{"compound": "Mn3FeB4", "space_group": "Pm", "method": "r²SCAN", "magnetic moment [μB/atom]": 1.03}
{"compound": "(110) TiMnFeAl surface", "space_group": "F-43m, #216", "system": "film thickness 8.2 Å", "method": "r²SCAN", "remark": "doubtful", "magnetic moment [μB/atom]": 0.87}
{"compound": "(100) Li2EuGeS4 surface", "space_group": "I-42m, #121", "system": "film thickness 6.5 Å", "method": "HSE06", "magnetic moment [μB/atom]": 0.88}
{"compound": "TmPtSb", "space_group": "F-43m, #216", "method": "LDA", "magnetic moment [μB/atom]": 0.54}
{"compound": "K2V2HF3Cl4", "space_group": "Fmmm", "method": "N12", "magnetic moment [μB/atom]": 0.33}
{"compound": "(001) MnAu2Sn6 surface", "space_group": "Immm, #71", "system": "film thickness 21.4 Å", "method": "PBEsol", "magnetic moment [μB/atom]": 0.27}
{"compound": "cubic FeGe", "measured": "saturation moment per atom = 0.5 μB (cubic B20)", "method": "HSE06", "magnetic moment [μB/atom]": 1.15}
{"compound": "(10-11) Fe4Ni surface", "space_group": "R-3m, #166", "system": "film thickness 8.4 Å", "method": "PBEsol", "magnetic moment [μB/atom]": 2.14}